Within revPBE, neutral Vac_Se in a sheet of ordered GeS₀.₅Se₀.₅ (32-atom host supercell) (remark: doubtful) is found to have a CBM depth below vacuum of 3.51 eV.

tetragonal AgCu₂AuSn₂ in I4mm, tetragonal was studied in PET-OMAD-S (machine-learned potential), where its formation energy per atom equals -0.05 eV atom⁻¹.

monoclinic Si₅PC₂ in Cm, monoclinic (dopants on mutually distant sites) was studied in AM05 (remark: doubtful: it includes the strain energy of another functional's geometry), where its pair interaction energy E_int (negative values indicate attraction) equals -1.282 eV.

Within DFT (PBEsol), As substituting for S in a sheet of TiSSe (1 in 12) is found to have a WF of 5.58 eV.

The (010) surface of InGaPAs in Cm (4.1 Å film) was studied in PET-MAD-S 1.6 (machine-learned potential), where its E_surf equals 0.54 J m⁻².

Fe_Mn (site 1 of 2) in hausmannite (Mn₃O₄) (1 in every 12 substituted) was studied in DFT (PBEsol), where its lattice constant a equals 5.677 Å, its c-axis length equals 9.247 Å, its average of the 4 shortest interatomic distances from the doping site equals 1.915 Å and its relative variation of the volume per atom equals -1.011 %.

A neutral Ta-on-Hf antisite in HfTa2C3 in I4/mmm (30-atom cell) was studied in DFT (PBEsol), where its near-Fermi-level density of states (DOS, window half-width ≈ 0.4 eV) equals 0.294 states/eV per atom.

Within WC, rhombohedral PdAu in R-3m, rhombohedral (biaxially strained by +0.8% in the (0001) plane ({111} in cubic notation)) is found to have a near-Fermi-level density of states (DOS, window half-width ≈ 0.4 eV) of 0.636 states/eV per atom.

Within DFT-LDA, neutral Vac_Ti (site 3 of 3) in rhombohedral Ti₃Hf₂C₂N₃ in R3m, rhombohedral (40 atoms per supercell, pure elements as reference) (remark: doubtful: it includes the strain energy of another functional's geometry) is found to have a ΔE_f of 6.86 eV.

Pb_Li in cubic CsLiMoO₄ (1 in every 4 substituted) was studied in DFT (PBEsol) (remark: doubtful), where its total spin magnetic moment of the cell equals 0.334 μ_B and its maximum spin magnetic moment on a single atom equals 0.027 μ_B.

a (110)-oriented InSb surface (13.8 Å slab) was studied in PET-OMat-S (machine-learned potential), where its E_surf equals 0.35 J m⁻².

Within DFT (PBE), the (11-20) surface of Be3ZnS2Te2 in R3m (3.8 Å film) is found to have an E_surf of 0.23 J m⁻².

AlF3 in Pm-3m was studied in PBE+D3(BJ), where its electron effective mass equals 0.55 m₀.

MnHgTe2 in R3m was studied in DFT (PBEsol) (remark: not the ground state), where its lattice constant a equals 4.521 Å, its c-axis length equals 21.75 Å, its ρ equals 6.607 g/cm3, its avg. NN distance r_NN equals 2.713 Å and its minimum nearest-neighbour distance equals 2.665 Å.

Within DFT (PBE), rhombohedral Sr₂N in R-3m, rhombohedral is found to have a near-Fermi-level density of states (DOS, window half-width ≈ 0.2 eV) of 0.314 states/eV per atom and a mean carrier speed at the Fermi energy of 4.796 10⁵ m/s.

a (110)-oriented zinc-blende AlN surface (9.3 Å slab) was studied in RPBE, where its CBM depth below vacuum equals 3.04 eV. Experimentally, AlN (P63mc) has an electron affinity of 1.9 eV.

Within DFT (PBEsol), a (11-20)-oriented rhombohedral TaSiC₂ surface in R3m, rhombohedral (6.4 Å slab) is found to have an ionization potential (IP) of 4.31 eV.

Within PET-OMat-S (machine-learned potential), a (110)-oriented cubic Rh₂CdSn surface in Fm-3m, cubic (4.5 Å slab) is found to have an E_surf of 0.98 J m⁻².

rhombohedral Mg₃P₂O₈ in R-3m, rhombohedral was studied in MACE-MPA-0 (machine-learned potential), where its atomic volume equals 10.0 Å3/atom. Measurements on Mg3P2O8 (P21/c) find a volume of 10.99 Å³/atom (diffraction).

orthorhombic PdPtSTe in Pmm2, orthorhombic was studied in PET-OMat-S (machine-learned potential), where its formation energy per atom equals -0.30 eV atom⁻¹.

trigonal GaAlNAs in P3m1, trigonal ((0001) biaxial strain ε_∥ = -1%, ordered-cell indexing) was studied in revTPSS, where its near-Fermi-level density of states (DOS, window half-width ≈ 0.4 eV) equals 0.146 states/eV per atom.

A neutral Si vacancy (site 7 of 8) in SiGe in P21 (32-atom cell, Ge-rich) was studied in SevenNet-l3i5 (machine-learned potential), where its ΔE_f equals 1.88 eV.

a (001)-oriented tetragonal Ti₂N surface in I4₁/amd, tetragonal (6.5 Å slab) was studied in RPBE, where its near-Fermi-level density of states (DOS, window half-width ≈ 0.2 eV) equals 0.659 states/eV per atom.

Neutral Mo_As in orthorhombic MoGaAs in Fmm2, orthorhombic ((110)-oriented, in-plane biaxial strain of +0.8%, supercell size 27 atoms) was studied in DFT-LDA, where its near-Fermi-level density of states (DOS, window half-width ≈ 0.4 eV) equals 0.419 states/eV per atom.

tetragonal MgO in P4₂/mnm, tetragonal was studied in DFT (PBE), where its static ε_r equals 5.7. Experimentally, MgO (Fm-3m) has a static permittivity of 9.6 (298 K, dc).

Nb substituting for Ti (site 1 of 3) in HfTi3O8 in Cm (16.7% Nb) was studied in HSE06 hybrid DFT, where its calculated largest gap near E_F equals 3.732 eV and its calculated occupied-unoccupied gap equals 0.000 eV.

Ga_Zn (10-fold site) in rhombohedral Lu₂Zn₁₇ in R-3m, rhombohedral (1 in every 34 substituted) was studied in PET-OMAD-S (machine-learned potential), where its substitution energy equals 0.20 eV.

Hf_Zr in D023 ZrAl₃ in I4/mmm, tetragonal (25% Hf doping) was studied in RPBE, where its near-Fermi-level density of states (DOS, window half-width ≈ 0.4 eV) equals 0.286 states/eV per atom.

Within DFT (PBEsol), a (100)-oriented tetragonal TiVO₄ surface in P-42₁m, tetragonal (6.8 Å slab) is found to have an E_surf of 0.79 J m⁻².

Within MS2, cubic HfTa₃C₄ in P-43m, cubic (remark: doubtful: it includes the strain energy of another functional's geometry) is found to have a ΔH_mix relative to HfC (F-43m) and TaC (F-43m) of -22.50 meV atom⁻¹.

Within HSE06@PBE, the (100) surface of HfO2 in P42/nmc (5.3 Å film) is found to have an ionization potential (IP) of 5.90 eV.

A sheet of monoclinic ordered In₀.₅Al₀.₂₅Ga₀.₂₅Se₀.₅Te₀.₅ in Pm, monoclinic (1L nanosheet) was studied in r2SCAN+D3(BJ), where its harmonic average of the effective mass of holes over crystal directions equals 0.250 m₀.